Within rSCAN, BeN2OSr3 (space group P4/mmm) is found to have a volume per atom of 17.2 Å³/atom.

Within r2SCAN, AuCuIn2Te4 (space group I-42m) is found to have a volume per atom of 31.8 Å³/atom.

Within r2SCAN, L10 IrTa is found to have a volume per atom of 15.8 Å³/atom. Experiment gives IrTa (Pmma) a volume of 15.47 Å³/atom (diffraction).

Ge3S5Se (space group Cm) was studied in r2SCAN+D3(BJ), where its volume per atom equals 20.3 Å³/atom.

Within PBEsol, BaAg2AlSn (space group Imm2) is found to have a volume per atom of 24.4 Å³/atom.

AgF (silver fluoride) (space group I4/mmm) was studied in r2SCAN+rVV10, where its volume per atom equals 15.0 Å³/atom. Measurements on AgF (Fm-3m) find a volume of 14.89 Å³/atom (diffraction).

TiTa2Si2 (space group P4/mbm) was studied in PBEsol, where its volume per atom equals 15.2 Å³/atom.

ordered Mg0.5Cd0.5O (space group R-3m) was studied in SevenNet-l3i5 (machine-learned potential), where its volume per atom equals 11.6 Å³/atom.

STe5Zn6 (space group Cm) (+1% biaxial strain in the (001) plane) was studied in rVV10, where its volume per atom equals 28.1 Å³/atom.

ordered Sn0.125Si0.875 (space group I-42m) was studied in PBEsol, where its volume per atom equals 21.5 Å³/atom.

tungstenite (tungsten disulfide) (space group P63/mmc) (-1% biaxial strain in the (0001) plane) was studied in rev-vdW-DF2, where its volume per atom equals 17.7 Å³/atom. Experimentally, unstrained WS2 (P63/mmc) has a volume of 17.68 Å³/atom (diffraction).

NiAl (nickel monoaluminide) (space group Pmmn) was studied in r2SCAN, where its volume per atom equals 12.2 Å³/atom. As measured, NiAl (Pm-3m) has a volume of 11.96 Å³/atom (diffraction).

C4NbSiTi2 (space group P3m1) was studied in WC, where its volume per atom equals 12.7 Å³/atom.

As2BiY3 (space group P-3m1) (-0.8% biaxial strain in the (0001) plane) was studied in r2SCAN, where its volume per atom equals 26.5 Å³/atom.

Au3Ta (space group P4/mmm) was studied in HSE06, where its volume per atom equals 17.4 Å³/atom.

NbRh (space group P2/m) was studied in PBEsol, where its volume per atom equals 15.4 Å³/atom. Experiment gives NbRh (P4/mmm) a volume of 15.38 Å³/atom (diffraction).

Within r2SCAN+SOC, MgTiPt6 (space group P4/mmm) is found to have a volume per atom of 15.0 Å³/atom.

Mg2S4Th (space group Cmmm) was studied in r2SCAN, where its volume per atom equals 22.9 Å³/atom.

Within AM05, ordered Cd0.4Mg0.6S0.4Te0.6 (space group R3m) (+2% biaxial strain in the (0001) plane) is found to have a volume per atom of 30.5 Å³/atom.

cubic BaNbO3 was studied in LDA+SOC, where its volume per atom equals 13.2 Å³/atom. Measurements on it find a volume of 13.18 Å³/atom (diffraction).

AsO2SY (space group P3m1) was studied in r2SCAN, where its volume per atom equals 15.8 Å³/atom.

AlGaTe3 (space group Cc) was studied in PET-MAD-S 1.6+D3(BJ) (machine-learned potential), where its volume per atom equals 31.4 Å³/atom.

coesite (silica) (+1% biaxial strain in the (010) plane) was studied in Vashishta (force field), where its volume per atom equals 12.0 Å³/atom. In the lab, unstrained SiO2 (C2/c) shows a volume of 11.38 Å³/atom (diffraction).

Li3NbS3Te (space group R3m) (+1% biaxial strain in the (0001) plane) was studied in PBEsol, where its volume per atom equals 28.8 Å³/atom.